DFT results

Task: estimate the HSE06+D3 result for orthorhombic ReNbS4 [Pmma].
Answer: magnetic moment 0.00 μ_B/atom

Task: estimate the r2SCAN+U result for orthorhombic Cu2BaO4 [Pnma].
Answer: bulk elastic modulus 59 GPa

Task: estimate the r2SCAN, harmonic result for tetragonal thorium tetraboride [P4/mbm] (element: Th).
Answer: r2SCAN wavenumber of the lowest Γ-point optical phonon (negative when imaginary) 96 cm^-1, highest zone-centre mode frequency from r²SCAN, neglecting LO–TO splitting 1117 cm^-1, softest cell-doubling zone-boundary phonon in r2SCAN (imaginary frequencies given as negative) 82 cm^-1, largest-magnitude imaginary frequency in the r2SCAN phonon spectrum (shown as negative, 0 if none) 0 cm^-1, maximum phonon frequency (r2SCAN) 1117 cm^-1 and ⟨ωph⟩ (r2SCAN) 521 cm^-1

Task: estimate the r2SCAN+rVV10 result for monoclinic thionyl fluoride [Cm].
Answer: ΔHf -1.63 eV/atom

Task: estimate the r2SCAN+DMFT at 600 K with a fixed double counting result for tetragonal SnMnCa [P4/nmm] (double counting: fixed, bands: r2scan, kelvin: 600).
Answer: relative resistivity variation (assumed scattering rate 1/τ → 0.1/τ) 10 %, paramagnetic-state power factor at 600 K from dynamical mean-field theory 0.2 μW/(cm K²) and κe(600 K) from paramagnetic DMFT 2.1 W m-1 K-1

Q: What does Boltzmann equation in PET-MAD, on a structure that the potential relaxed and DFT didn't give for Cu2PdO3 [Cccm] (temperature: 300)?
A: The coherence (tunnelling) conductivity normalised to total κL at 300 K (BTE, MLIP force constants) is 2.05 %, the 4ph share of the total scattering rate of heat-carrying phonons at 300 K (phonon BTE with an ML potential) is 9.3 %, the MFP below which phonons contribute 50% of κ_lat at 300 K (ML potential, BTE) is 85.0 nm, the κ_lat (a axis, 300 K, MLIP-BTE) is 32.43 W m-1 K-1, the lattice thermal conductivity κb at 300 K from BTE calculations with an ML potential is 23.19 W m-1 K-1 and the lattice thermal conductivity along [001] at 300 K obtained by solving the BTE with MLIP force constants is 28.99 W m-1 K-1.

Task: estimate the DFT (r2SCAN) result for hexagonal Ti2ScB6 [P6/mmm] (spin-orbit: if heavy).
Answer: electrical resistivity due to phonon scattering at 300 K in the direction of highest conductivity (r²SCAN plus any spin-orbit coupling correction) 6.73 μΩ·cm, ρ_max/ρ_min over directions (r2SCAN, SOC-corrected where applicable) 1.87, phonon contribution to the resistivity at 77 K from Ziman's formula with the r2SCAN functional and any spin-orbit coupling (SOC) correction 0.18 μΩ·cm, d ln ρe-ph/dT at T = 300 K (r2SCAN, SOC-corrected where applicable) 0.556 % per K, Drude momentum relaxation time of electrons at 300 K in r2SCAN, with any spin-orbit coupling correction included 32.2 fs and Drude plasma frequency from r2SCAN, SOC-corrected where applicable 4.37 eV

Task: estimate the r2SCAN+rVV10 result for tetragonal SnGa2BeN4 [I-42m].
Answer: cell volume per atom 11.1 Å³ per atom

Task: estimate the r2SCAN+rVV10 result for monoclinic KRbSi6As6 [Cm].
Answer: G 20 GPa and modulus of elasticity 49 GPa

Q: What does DFT (r2SCAN) give for NaSiC2 [F-43m]?
A: The ΔHf is 0.48 eV/atom.

Task: estimate the r2SCAN+U result for cubic V3HfInCs2O12 [P2_13] (temperature: 300).
Answer: κph ∥ c (300 K, BTE, r2SCAN with Hubbard U) 1.07 W m-1 K-1

Task: estimate the the Boltzmann equation for a metal (on r2SCAN's electron-phonon coupling, with PBEsol's spin-orbit correction) result for trigonal Lu3SiSe2 [P-3m1] (spin-orbit: if heavy).
Answer: phonon-limited electrical resistivity at 300 K 24.67 μΩ·cm, electrical resistivity due to phonon scattering at 300 K in the direction of highest conductivity (r²SCAN plus any spin-orbit coupling correction) 23.69 μΩ·cm, ρ_max/ρ_min over directions (r2SCAN, SOC-corrected where applicable) 1.06, conduction-electron mean free path at 300 K calculated with r2SCAN plus any correction for spin-orbit interaction 8.5 nm, Drude momentum relaxation time of electrons at 300 K in r2SCAN, with any spin-orbit coupling correction included 10.4 fs and r2SCAN resistivity of a square wire of width 8 nm at 300 K, including any spin-orbit correction 52.1 μΩ·cm

Q: What does DFT (r2SCAN) give for the (21-34) surface of Y6TaO12 [R-3]?
A: The γ_surf is 1.13 J/m².

Experimentally, WSb2O6 (P-1) has a volume of 14.04 Å³/atom (295 K, diffraction).
Task: estimate the DFT (r2SCAN) result for orthorhombic WSb2O6 [Aea2] (no spin).
Answer: cell volume per atom 14.3 Å³ per atom

Task: estimate the Boltzmann equation in r2SCAN result for rhombohedral BeSiO3 [R-3c] (temperature: 300, grain: 20).
Answer: average κL at 300 K (BTE, r2SCAN) 13.79 W m-1 K-1, lattice contribution to the thermal conductivity along the least conducting axis at 300 K, calculated by solving the BTE with the r²SCAN functional 13.31 W m-1 K-1, κL anisotropy (max/min) at 300 K from the r²SCAN phonon BTE 1.11, average frequency-normalised phonon linewidth at 300 K (Boltzmann transport, r2SCAN) 5.64 %, fraction of the phonon thermal conductivity carried by interband tunneling at 300 K (r2SCAN BTE) 7.76 % and r2SCAN orientationally averaged lattice thermal conductivity κ_lat for 20 nm grains at 300 K 8.1 W m-1 K-1

Task: estimate the r2SCAN+rVV10 result for trigonal HfPd2S6 [P-3m1].
Answer: cell volume per atom 20.6 Å³ per atom